Computed values

crystal; symmetry; case; functional; result; expt.
EuCa6; R-3; -; hybrid DFT (HSE06); theoretical band gap 0.0 eV; -
Mg4IrPtAl2; P-6m2; +2% equibiaxial strain in (0001); PET-OMAD-S (machine-learned potential); "energy relative to the unstrained cell 9.393 meV/atom; mean in-plane stress, positive in tension 4.165 GPa"; -
Y2Cu4As5; I4/mmm; -; DFT (PBEsol); volume 17 Å³ per atom; -
Br; C2/m; -; r²SCAN+D3(BJ); volume 34 Å³ per atom; Br (Cmce): volume = 32.57 Å³/atom (123 K, diffraction)